Simulation summary

At the vdW-DF level, BaCaYBiO₆ in F-43m (remark: doubtful) shows a hole mass (harmonic mean over directions) of 1.421 m_e.

At the PET-OMAD-S (machine-learned potential) level, Mg₄PI₅ in P-62m shows a volume of 34.0 Å³/atom.

According to PBEsol, BaHfNi₄Al₆ in P6/mmm has a formation energy of -0.36 eV/atom.

According to LDA, 4H-silicon carbide has a calculated band gap of 2.20 eV. Measurements on it find a band gap of 3.26 eV (4H polytype).